B6P [R-3m] (at p = 10 GPa) was studied in PET-MAD-S 1.6 (machine-learned potential), where its volume equals 8.3 Å³ per atom.

HfPtSr [P4/nmm] was studied in HSE06, where its volume equals 27.5 Å³ per atom.

Sc3InN4 [I4/mmm] (at 3 GPa) was studied in PET-OMat-S (machine-learned potential), where its volume equals 11.7 Å³ per atom.

KVCl6 [F-43m] was studied in r²SCAN, where its volume equals 28.5 Å³ per atom.

Ba2SrO3 [Immm] (-1.5% uniaxial strain along [010]) was studied in PBEsol, where its volume equals 19.2 Å³ per atom.

Cd2Se3Te2Zn3 [R3m] ((11-20) plane strained biaxially by -1%) was studied in HSE06, where its volume equals 27.5 Å³ per atom.

RuCoNiAl3 [P3m1] was studied in BLYP, where its volume equals 13.0 Å³ per atom.

Ta2CB [P-6m2] was studied in LDA, where its volume equals 13.2 Å³ per atom.

RbMg3ZnPAs2 [Pmm2] was studied in PET-OMAD-S (machine-learned potential), where its volume equals 23.7 Å³ per atom.

Within TM, BaCuGaPd [R3m] is found to have a volume of 22.7 Å³ per atom.

Within SOGGA, In4GaP3Sb2 [R3m] (+0.8% biaxial strain in the (11-20) plane) is found to have a volume of 27.8 Å³ per atom.

Ca2CdZnTe4 [I-4] was studied in PET-OMAD-S (machine-learned potential), where its volume equals 36.6 Å³ per atom.

Pt2Si [P4/nmm] was studied in r²SCAN, where its volume equals 15.0 Å³ per atom. In experiments on Pt2Si (I4/mmm), the volume is 15.49 Å³/atom (diffraction).

BaYCu2Ge2 [P-3m1] was studied in PBEsol, where its volume equals 21.4 Å³ per atom.

AsC2InTi4 [P-6m2] was studied in PBEsol, where its volume equals 13.8 Å³ per atom.

Within r²SCAN, Al2CoCu [Imm2] is found to have a volume of 12.2 Å³ per atom.

Within HISS, TiNb3B4 [Cm] is found to have a volume of 11.0 Å³ per atom.

CuF2Na [R-3m] was studied in HSE06, where its volume equals 15.0 Å³ per atom.

Al2MgO4 spinel [Fd-3m] was studied in PBEsol, where its volume equals 9.5 Å³ per atom. As measured, it has a volume of 9.42 Å³/atom (diffraction).

Within PBEsol, ordered Sr0.75Ca0.25S [P4/mmm] is found to have a volume of 25.6 Å³ per atom.

Within PET-OMAD-S (machine-learned potential), AgLa [Pm-3m] is found to have a volume of 26.7 Å³ per atom. As measured, it has a volume of 26.58 Å³/atom (diffraction).

Within mBEEF, TiMo3 [Immm] is found to have a volume of 15.4 Å³ per atom.

Y2CuAl [Fm-3m] was studied in PBEsol, where its volume equals 21.9 Å³ per atom.

Within MACE-MPA-0 (machine-learned potential), HfMgO3 [Cmcm] is found to have a volume of 11.3 Å³ per atom.

Al2SSe3Tl2 [P3m1] ((0001) plane strained biaxially by -3%) was studied in HISS, where its volume equals 21.8 Å³ per atom.

gamma-InSe was studied in HSE06+D3, where its volume equals 30.1 Å³ per atom.

Al6AsN5 [P31m] was studied in PET-OMat-S+D3(BJ) (machine-learned potential), where its volume equals 11.9 Å³ per atom.

Within PET-MAD-S 1.6 (machine-learned potential), AgCuIn [I4mm] ((100) plane strained biaxially by -1.5%) is found to have a volume of 16.8 Å³ per atom.

PdPtZr2 [Cmmm] was studied in r²SCAN, where its volume equals 18.4 Å³ per atom.

Within PBEsol, C2Ti3V [P63/mmc] is found to have a volume of 12.0 Å³ per atom.

Within HISS+SOC, PbS2Sn [P-3m1] is found to have a volume of 25.6 Å³ per atom.

NbSiTa [Fmmm] was studied in HISS+SOC, where its volume equals 16.0 Å³ per atom.